ordered Mg0.5Zn0.5O in R-3m, under biaxial strain of +2.25% in the (0001) plane, other dimensions fixed by SevenNet-l3i5 (machine-learned potential) -> total energy per atom referenced to zero strain 11.51 meV atom⁻¹, average in-plane stress (tensile positive) 8.048 GPa
ordered Ga0.5Al0.5As in P3m1, under biaxial strain of +3.6% in the (0001) plane, other dimensions fixed by r2SCAN meta-GGA -> CBM effective mass 0.12 m0
Cu6GaAlF12 in R-3m by PET-MAD-S 1.6 (machine-learned potential) -> lowest zone-center optical phonon frequency (negative if imaginary) -104.1 1/cm
ordered MgGe0.5Si0.5O3 in R3 by SevenNet-0+D3(BJ) (machine-learned potential) -> E_form -2.55 eV per atom
ordered GeS0.25Se0.25Te0.5, isolated sheet, in-plane ε_xx = ε_yy = +3% by DFT-LDA -> electron affinity χ 4.14 eV
C2 Li1 Mn1 O6 in R32 by DFT (PBE) -> net magnetic moment μ 0.40 μB/atom
zinc-blende Si0.5Ge0.5 in F-43m, uniaxial strain ∥ [111]: -1% by PET-OMAD-S (machine-learned potential) (remark: without LO-TO splitting) -> ω_max(Γ) 406 1/cm; vs experiment: Si0.5Ge0.5 (diamond-type random alloy, Fd-3m): highest zone-centre phonon = 490 cm⁻¹ (film, 300 K, Raman scattering)
ordered CdS0.2Te0.8 in R3m, uniaxial strain ∥ [11-20]: -0.8% by Stillinger-Weber (force field) -> total energy per atom referenced to zero strain 0.390 meV atom⁻¹, uniaxial stress (tension positive) -0.471 GPa
Al3 Hg1 in P-6m2 by DFT (PBEsol) -> average DOS within approximately ±0.2 eV of the Fermi level 0.348 states/eV per atom
O1 Zn1 in P6_3/mmc by PET-MAD-S 1.6+D3(BJ) (machine-learned potential) -> mean atomic volume 13.3 Å³ per atom; vs experiment: O1 Zn1 (P63mc): volume = 11.90 Å³/atom (298 K, diffraction)
O3 Tl1 Y1 in R32 by r2SCAN meta-GGA (remark: without LO-TO splitting) -> ω_max(Γ) 557 1/cm
Rb in Im-3m by PBEsol+SOC -> average DOS within approximately ±0.2 eV of the Fermi level 0.890 states/eV per atom, Fermi velocity averaged over the Fermi surface 7.305 10⁵ m/s
Mn1 Pt3 in Pm-3m, lattice fixed to that of MnNi3 by DFT (PBEsol) -> net magnetic moment μ 0.95 μB/atom; vs experiment: unstrained Mn1 Pt3 (Cu3Au type, Pm-3m): saturation moment per atom = 1.03 μB (77 K)
ordered AlTe0.5Se0.5 in R3m by PET-OMat-S+D3(BJ) (machine-learned potential) -> isotropic shear modulus μ (Hill approximation) 13.40 GPa, isotropic Young's modulus in the Voigt–Reuss–Hill (VRH) scheme 34.58 GPa, C11 76.03 GPa, C12 25.10 GPa, C13 10.30 GPa, C33 31.79 GPa
La1 Nb1 O7 Ti2 in Cmcm by DFT (PBE) -> density 5.273 g/cm3, average nearest-neighbor distance ⟨d_NN⟩ 1.978 Å, unit-cell edge length a 10.38 Å, unit-cell parameter b 7.107 Å, c-axis lattice parameter 7.501 Å, mean bond length between the Ti site and its 7 nearest neighbours 2.286 Å
ordered SnSe0.5Te0.5 in Cm, uniaxial strain ∥ [001]: -0.75% by MACE-MPA-0 (machine-learned potential) -> total energy per atom referenced to zero strain 0.172 meV atom⁻¹, uniaxial stress (tension positive) -0.240 GPa